[r²SCAN] YFeRuB2 in No. 119: m(Y) = -0.06 μ_B, m(Fe) = 2.20 μ_B, m(Ru) = 0.15 μ_B, m(B) = -0.08 μ_B
[HSE06] KLiBaH4 in No. 63: computed direct gap E_g^dir = 4.37 eV, bandgap calculated with spin–orbit coupling (SOC) = 3.92 eV
[r²SCAN] Ba2Pd5Ge3 in No. 72: orbital-resolved DOS at E_F for Ba 5d (eV⁻¹ per Ba atom) = 0.54, orbital-resolved DOS at E_F for Pd 4d (eV⁻¹ per Pd atom) = 0.31, orbital-resolved DOS at E_F for Ge 4s (eV⁻¹ per Ge atom) = 0.065, orbital-resolved DOS at E_F for Ge 4p (eV⁻¹ per Ge atom) = 0.76
[r²SCAN] PdPt2Ge4 in C2/m: E_f = -0.37 eV atom⁻¹
[r²SCAN] Sc3S4 in No. 12: elastic constant C11 = 115 GPa, elastic constant C12 = 44.3 GPa, elastic constant C13 = 58.2 GPa, elastic constant C22 = 148 GPa, elastic constant C23 = 45.6 GPa, elastic constant C33 = 135 GPa
[r²SCAN] Pd2Au3In2 in No. 12: palladium electric field gradient (V_zz) = 3.45 ×10²¹ V/m², EFG asymmetry (Pd) = 0.19, magnitude of the Pd quadrupole coupling constant = 55.0 MHz, highest NQR transition frequency for Pd = 16.4 MHz, indium electric field gradient (V_zz) = 4.51 ×10²¹ V/m², EFG asymmetry (In) = 0.91
[r²SCAN+rVV10] C13H12BrCl2NO5 in No. 2: magnitude of the Br quadrupole coupling constant = 609 MHz, highest NQR transition frequency for Br = 305 MHz
[r²SCAN+rVV10 shifted to the HSE06 gap] PtTiS4 in P2/m: refractive index in the long-wavelength limit = 3.68, clamped-ion dielectric permittivity ε(∞) = 13.6, real part of the complex refractive index at 589 nm = 3.31, long-wavelength birefringence = 0.882, refractive-index anisotropy at 589 nm = 1.253, direct absorption edge (α = 1 μm⁻¹) = 1.35 eV
[r²SCAN+U] CuHfF6 in No. 12: magnitude of the Hf quadrupole coupling constant = 1038 MHz, highest NQR transition frequency for Hf = 221 MHz
[r²SCAN] Ba2LaHfO6 in C2/m: elastic constant C11 = 175 GPa, elastic constant C12 = 64.4 GPa, elastic constant C13 = 87.2 GPa, elastic constant C22 = 171 GPa, elastic constant C23 = 80.8 GPa, elastic constant C33 = 173 GPa
[r²SCAN+rVV10] CoFeS2 in No. 39: valence band DOS mass = 9.7 m_e, 300 K effective density of valence-band states N_V = 7.6e+20 cm^-3, E(VB) − E(VB−1) in the spin channel of the valence-band maximum = 0.00 eV
[r²SCAN+U] MgCrF6 in No. 148: cell volume per atom = 12.0 Å³ per atom; vs measured: volume = 12.29 Å³/atom (diffraction)
[r²SCAN+SOC] Ca3Ga2O6 in No. 139: VB spin splitting = 0.00 meV, spin-splitting coefficient α_VB = 0.00 eV Å, energy separation of the spin-split conduction bands = 0.00 meV, spin-splitting strength α in the conduction band = 0.00 eV Å
[r²SCAN] Y2AgAu in No. 123 (remark: metallic, and in good metals electrons carry most of the heat): ratio of bulk modulus to shear modulus = 2.56, v_l = 3.84 km s⁻¹, shear wave velocity = 1.95 km s⁻¹, average sound velocity = 2.18 km s⁻¹, Debye temp. = 227 K, minimal lattice thermal conductivity (k_min) = 0.53 W/m-K
[r²SCAN] La2Zn5In3 in No. 72: number of 5s electrons per indium atom in filled states = 1.4, DOS-weighted average of E − E_F over occupied In 5s states = -5.86 eV, number of 5p electrons per indium atom in filled states = 2.9, DOS-weighted average of E − E_F over occupied In 5p states = -2.43 eV
[r²SCAN+rVV10] CsRe3Se4Br2 in No. 14: energy spacing of the two uppermost valence bands = 0.00 eV
[HSE06] C6H7ClN2O2 in No. 2: computed direct gap E_g^dir = 4.12 eV, bandgap calculated with spin–orbit coupling (SOC) = 4.01 eV
[r²SCAN] Zr5Sb3S in No. 193: orbital-resolved DOS at E_F for Zr 4d (eV⁻¹ per Zr atom) = 0.76, orbital-resolved DOS at E_F for Sb 5s (eV⁻¹ per Sb atom) = 0.014, orbital-resolved DOS at E_F for Sb 5p (eV⁻¹ per Sb atom) = 0.097, orbital-resolved DOS at E_F for S 3p (eV⁻¹ per S atom) = 0.081
[r²SCAN+rVV10 shifted to the HSE06 gap] RbK5Bi2 in No. 156: ordinary refractive index at 589 nm = 2.97, refractive index n in the crystallographic c direction at λ = 589 nm = 2.47
[r²SCAN] CaAuGaAl in No. 12: orbital-resolved DOS at E_F for Ca 3d (eV⁻¹ per Ca atom) = 0.29, orbital-resolved DOS at E_F for Au 5d (eV⁻¹ per Au atom) = 0.054, orbital-resolved DOS at E_F for Ga 4s (eV⁻¹ per Ga atom) = 0.032, orbital-resolved DOS at E_F for Ga 4p (eV⁻¹ per Ga atom) = 0.30, orbital-resolved DOS at E_F for Al 3p (eV⁻¹ per Al atom) = 0.25
[r²SCAN] Sr2WN3 in No. 15: cell volume per atom = 16.6 Å³ per atom
[r²SCAN] FePd2Au in P4/mmm (remark: metallic, and in good metals electrons carry most of the heat): ratio of bulk modulus to shear modulus = 2.66, v_l = 4.54 km s⁻¹, shear wave velocity = 2.27 km s⁻¹, average sound velocity = 2.55 km s⁻¹, Debye temp. = 308 K, minimal lattice thermal conductivity (k_min) = 0.83 W/m-K
[r²SCAN] Sr6Ag16N in No. 229: Fermi-level density of states = 0.30 per eV per atom
[r²SCAN+rVV10] Ag6Te2Se in No. 15: number of 4p electrons per selenium atom in filled states = 4.8, DOS-weighted average of E − E_F over occupied Se 4p states = -3.15 eV
[r²SCAN] Y2Rh3IrSi4 in No. 115: Fermi-level density of states = 0.39 per eV per atom
[r²SCAN] Cu3Au2Zn8 in Cmmm: ε″ (interband, 0.5 eV) = 116, ε″ (interband, 0.75 eV) = 82, ε″ (interband, 1 eV) = 50, ε″ (interband, 1.25 eV) = 31, ε″ (interband, 1.5 eV) = 21, ε″ (interband, 2 eV) = 9.7
[r²SCAN] MgRh2Ga in No. 225: elastic constant C11 = 286 GPa, elastic constant C12 = 119 GPa, elastic constant C44 = 99.4 GPa
[HSE06] Li2Cr(AsO4)(CO3) in P21/m: computed band gap = 4.91 eV
[r²SCAN+rVV10] RbLi2AgBr4 in No. 121: CBM effective mass = 0.39 m_e
[r²SCAN] La8Cu2Al in No. 12: average La Bader charge = 0.64 e, average Cu Bader charge = -1.68 e, average Al Bader charge = -1.76 e
[r²SCAN] Mg8Pt2Ag in Imm2: E_f = -0.44 eV atom⁻¹
[HSE06] K3Mn2Br2F5 in I4/mmm: max. abs. magnetic moment per Mn atom (within atomic spheres) = 4.20 μ_B